| Compound | Symmetry | Method | Remark | Result | experimental value |
|---|---|---|---|---|---|
| GeAs2Te4 | P63mc | hybrid DFT (HSE06) | - | theoretical min. direct gap 0.57 eV | - |
| Ba3(PO4)2 | R-3m | hybrid DFT (HSE06) | - | theoretical min. direct gap 7.03 eV | - |
| Lu3Al5O12 (lutetium aluminum garnet) | Ia-3d | hybrid DFT (HSE06) | - | theoretical min. direct gap 6.66 eV | optical gap = 7.5 eV (garnet, Ce3+-activated phosphor host) |
| TlGaTe2 (thallium gallium telluride) | I-42d | r²SCAN+rVV10 | - | theoretical min. direct gap 1.89 eV | - |
| Zn4GaAl5S12 | P1 | hybrid DFT (HSE06) | - | theoretical min. direct gap 3.98 eV; theoretical band gap including spin-orbit coupling 3.90 eV; theoretical density 2.94 g cm⁻³; energy above the lowest-energy combination of other phases 47 meV/atom | - |
| HfMo2O8 (hafnium molybdate) | P-3m1 | hybrid DFT (HSE06) | - | theoretical min. direct gap 4.87 eV | - |
| Cs3BiO | Cm | hybrid DFT (HSE06) | - | theoretical min. direct gap 1.10 eV | - |
| SrAg2GeS4 | I222 | hybrid DFT (HSE06) | - | theoretical min. direct gap 1.65 eV | - |
| Be9C3N2 | Pnnm | r²SCANh | - | theoretical min. direct gap 2.53 eV; theoretical density 2.55 g cm⁻³; energy above the lowest-energy combination of other phases 46 meV/atom | - |
| La2PdO4 | I41/acd | hybrid DFT (HSE06) | - | theoretical min. direct gap 1.44 eV; theoretical band gap including spin-orbit coupling 1.39 eV; theoretical density 7.10 g cm⁻³; energy above the lowest-energy combination of other phases 23 meV/atom | La2PdO4 (I4/mmm): density = 7.177 g/cm³ (powder, X-ray) |
| Al7O10 | C2/m | hybrid DFT (HSE06) | - | theoretical min. direct gap 3.14 eV | - |
| Ca3ScAlSiS8 | Pc | hybrid DFT (HSE06) | - | theoretical min. direct gap 3.83 eV | - |
| Na4AgCl6 | Cc | hybrid DFT (HSE06) | - | theoretical min. direct gap 1.53 eV | - |
| ordered AcAs0.25P0.75 | Pm-3m | hybrid DFT (HSE06) | - | theoretical min. direct gap 0.50 eV | - |
| Zr3Pt2CuIn2Sb | Cm | hybrid DFT (HSE06) | - | theoretical min. direct gap 0.64 eV; theoretical band gap including spin-orbit coupling 0.58 eV | - |
| YIn2(BO3)3 | C2/c | hybrid DFT (HSE06) | - | theoretical min. direct gap 5.33 eV; theoretical band gap including spin-orbit coupling 5.26 eV; theoretical density 5.02 g cm⁻³; energy above the lowest-energy combination of other phases 15 meV/atom | - |
| willemite-type zinc germanate | - | r²SCAN+rVV10 | - | theoretical min. direct gap 2.69 eV | band gap = 4.4 eV (powder, diffuse reflectance) |
| Pb3HfO8 | P2 | hybrid DFT (HSE06) | - | theoretical min. direct gap 1.96 eV; theoretical band gap including spin-orbit coupling 1.86 eV; theoretical density 9.75 g cm⁻³; energy above the lowest-energy combination of other phases 28 meV/atom | - |
| Ca2C3 | C2/m | hybrid DFT (HSE06) | - | theoretical min. direct gap 1.99 eV | - |
| ordered In0.8Al0.2As | C2 | hybrid DFT (HSE06) | - | theoretical min. direct gap 0.76 eV; theoretical band gap including spin-orbit coupling 0.66 eV; theoretical density 5.25 g cm⁻³; energy above the lowest-energy combination of other phases 7 meV/atom | - |
| β-lithium orthotantalate | - | hybrid DFT (HSE06) | - | theoretical min. direct gap 6.38 eV; theoretical band gap including spin-orbit coupling 6.26 eV; theoretical density 5.92 g cm⁻³; energy above the lowest-energy combination of other phases -21 meV/atom | smallest direct gap = 4.85 eV (diffuse reflectance) |
| MgSnS3 | Cmc21 | hybrid DFT (HSE06) | - | theoretical min. direct gap 2.53 eV; theoretical band gap including spin-orbit coupling 2.52 eV | - |
| La2Zr2O5SeS | Cmcm | hybrid DFT (HSE06) | - | theoretical min. direct gap 2.94 eV; theoretical band gap including spin-orbit coupling 2.85 eV | - |
| hexagonal barium monoaluminate | P63 | hybrid DFT (HSE06) | - | theoretical min. direct gap 5.85 eV | optical gap = 6.5 eV (roughly, at 10 K, by ultraviolet excitation spectroscopy, on a powder) |
| MnGa2AlO6 | P-1 | hybrid DFT (HSE06) | - | theoretical min. direct gap 3.31 eV; theoretical density 5.08 g cm⁻³; energy above the lowest-energy combination of other phases 15 meV/atom | - |
| RbBa2BiO | P4/mmm | hybrid DFT (HSE06) | - | theoretical min. direct gap 0.52 eV; theoretical band gap including spin-orbit coupling 0.00 eV | - |
| DyAgS2 | R-3m | hybrid DFT (HSE06) | 4f levels left out | theoretical min. direct gap 3.72 eV; theoretical band gap including spin-orbit coupling 3.06 eV | - |
| NaAs | P21/c | hybrid DFT (HSE06) | - | theoretical min. direct gap 1.27 eV; theoretical band gap including spin-orbit coupling 1.21 eV | - |
| In4Se5 | Pbcm | hybrid DFT (HSE06) | - | theoretical min. direct gap 2.31 eV | - |
| Sc2Zr3N6 | C2/m | hybrid DFT (HSE06) | - | theoretical min. direct gap 2.06 eV; theoretical band gap including spin-orbit coupling 1.43 eV | - |
| Mg4TeSe3 | Pm-3m | hybrid DFT (HSE06) | - | theoretical min. direct gap 2.02 eV; theoretical band gap including spin-orbit coupling 1.82 eV | - |
| HgBeO2 | P21 | r²SCAN+rVV10 | - | theoretical min. direct gap 1.73 eV | - |